Computed values

YInGe2O7 in C2 (-1% biaxial strain in the (001) plane) was studied in DFT-r2SCAN, where its lattice constant a equals 6.810 Å, its lattice constant b equals 8.841 Å, its lattice constant c equals 4.949 Å, its density equals 5.234 g/cm³, its mean distance to the nearest neighbour equals 1.824 Å and its shortest distance from O to its first shell of neighbours equals 1.740 Å.
Ba<sub>3</sub>In<sub>2</sub>As<sub>3</sub>P in C2 (at 1 GPa) was studied in DFT-HSE06, where its calculated smallest direct gap equals 1.538 eV.
Within DFT-HSE06, Mn2FeGa in P4/mmm (remark: doubtful: it relaxed to a cell whose proportions differ from the given one's by over 8%) is found to have a formation energy of -0.09 eV/atom.
CdIn2SiO6 in R-3 was studied in DFT-r2SCAN, where its volume equals 11.4 Å³/atom.
Within DFT-PBEsol, Mn<sub>2</sub>Bi in P4/nmm (remark: not the ground state) is found to have a lowest optical phonon at the zone centre (negative if imaginary) of 72.43 cm⁻¹.
Cs<sub>3</sub>PS<sub>4</sub> in I-43m was studied in DFT-PBEsol (remark: doubtful: the cell is unstable against strain in DFT), where its elastic constant C11 equals 35.55 GPa, its elastic constant C12 equals 4.60 GPa and its elastic constant C44 equals -5.73 GPa.
In<sub>7</sub>PAs<sub>6</sub> in R3m (at 8 GPa) was studied in WC, where its calculated smallest direct gap equals 0.331 eV.
In experiments on KCuO2 (Cmcm), the volume is 17.33 Å³/atom (diffraction). KCuO2 in Cmcm was studied in PET-OMAD-S (machine-learned potential), where its volume equals 17.2 Å³/atom.
Within r2SCAN+rVV10, nickel selenide in R-3m (on the lattice of NiTe) (remark: without LO-TO splitting) is found to have a highest zone-center phonon of 276 cm-1.
LaNaOTe in P4/nmm was studied in r2SCAN+D3(BJ)-ATM (remark: without LO-TO splitting), where its highest zone-center phonon equals 430 cm-1.
When GeTe2 (phase not stated) is measured, the optical gap is 0.82 eV (film, annealed at 100 °C, partly crystallised, Tauc plot). Within DD-r2SCANH, GeTe2 in Fdd2 (+3% biaxial strain in the (001) plane) is found to have a calculated band gap of 1.51 eV.
As measured, unstrained Ti2N (P42/mnm) has a density of 4.91 g/cm³ (X-ray density). As measured, unstrained Ti2N (rutile, P42/mnm) has a = 4.945, c = 3.034 Å. Within DFT-r2SCAN, anti-rutile dititanium nitride (-0.75% uniaxial strain along [110]) is found to have a lattice constant a of 4.920 Å, a lattice constant c of 3.027 Å, a density of 4.974 g/cm³, a mean distance to the nearest neighbour of 2.064 Å, a shortest distance from Ti to its first shell of neighbours of 2.057 Å and a longest distance from Ti to its first shell of neighbours of 2.076 Å.